When Zr3SnO8 [P-43m] is calculated with derived from HSE06, and from the study of self-trapping (r²SCAN, with the carrier's self-interaction removed), with any spin-orbit correction, the calculated separation of the self-trapped hole level from the CBM (any SOC correction included in the gap) is 3.94 eV.
We ran DFT-r2SCAN on the (12-32) rhombohedral PbSn15S32 surface [R-3m] and found that its surface energy σ is 0.34 J m⁻².
When orthorhombic Sr2Cu3O5 [Cmmm] is calculated with DFT-r2SCAN, the volumetric mass density is 5.63 g/cm^3, the energy above the convex hull of competing phases is 7 meV/atom and the E_coh is 4.65 eV per atom.
We ran DFT-r2SCAN on hexagonal KPt3Si [P6/mmm] and found that its G is 17 GPa and its E is 48 GPa.
When the (100) ramsdellite titanium dioxide surface is calculated with DFT-r2SCAN, the ionisation energy is 8.28 eV. Experiment gives TiO2 (phase not stated) an ionisation energy of 7.3 eV.
We ran PET-MAD on the (10-12) trigonal CaLaNi2Si2 surface [P-3m1] and found that its MLIP molecular adsorption energy of NH3 (MLIP-relaxed structures) is -0.82 eV.
We ran DFT-r2SCAN on interstitial He in HfNb2C2 [Immm] and found that its binding energy for single-He insertion is -2.91 eV, its ΔV on adding one He atom is 5.1 Å3 and its total magnetic moment of the cell with one extra He atom relative to the pristine cell is 0.00 μB.
When rhombohedral RbNa2Ag3P2 [R-3m] is calculated with DFT-r2SCAN, the electronic contribution to the dielectric constant from r2SCAN is 9.00.
When Ti2TaC3 [C2/c] is calculated with DFT-r2SCAN, the enthalpy of formation is -0.95 eV per atom.
We ran r²SCAN+rVV10 on In5P3Te3 [Pc] and found that its G is 23 GPa and its E is 60 GPa.
We ran DFT-r2SCAN on orthorhombic W5Re [Cmmm] and found that its enthalpy of formation is 0.02 eV per atom.
When triclinic AgSnF6 [P-1] is calculated with DFT-r2SCAN, the volume per atom is 14.5 Å³ per atom. As measured, it has a volume of 14.73 Å³/atom (diffraction).